Calculated properties

Formula & Symmetry & Case & Functional & Result & measured \\
\hline
Sr2ZrRuO6 & P4/mmm & at 2 GPa & AM05 & net spin moment 0.1 μ_B/atom & - \\
CuAu-type NiPt & - & spins ferromagnetic & DFT-LDA & D(E) averaged from about 0.4 eV below to about 0.4 eV above E$_F$ 1.663 states/eV per atom; spin polarization around the Fermi energy -15.90 %; maximum site-projected spin moment 0.337 Bohr magnetons & Ni0.5Pt0.5 (alloy, Fm-3m): ordered moment = 0.28 μB (for Ni, magnetic diffuse neutron scattering) \\